* D022 tantalum trialuminide: DFT-PBE volume 15.9 Å³/atom [measured: volume = 15.75 Å³/atom (293 K, diffraction)]
* Ru2Pt [P-3m1]: DFT-PBEsol resistivity times mean free path, ρλ (mean over directions) 4.709 10⁻¹⁶ Ω m², resistivity times mean free path, ρλ (in the basal plane) 3.880 10⁻¹⁶ Ω m², resistivity times mean free path, ρλ (along c) 8.220 10⁻¹⁶ Ω m², Poisson's ratio (Hill average) 0.267, longitudinal speed of sound in a polycrystal 5.882 km/s, transverse speed of sound in a polycrystal 3.315 km/s
* Sr3LaBi2 [Immm]: DFT (r2SCAN) density 5.912 g/cm³, mean distance to the nearest neighbour 3.443 Å, lattice constant a 4.981 Å, lattice constant b 5.129 Å, lattice constant c 18.02 Å, mean distance from Sr to its 5 nearest neighbours 3.583 Å
* WNbCSi [P3m1]: DFT (r2SCAN) resistivity times mean free path, ρλ (in the basal plane) 12.62 10⁻¹⁶ Ω m², resistivity times mean free path, ρλ (along c) 11.24 10⁻¹⁶ Ω m²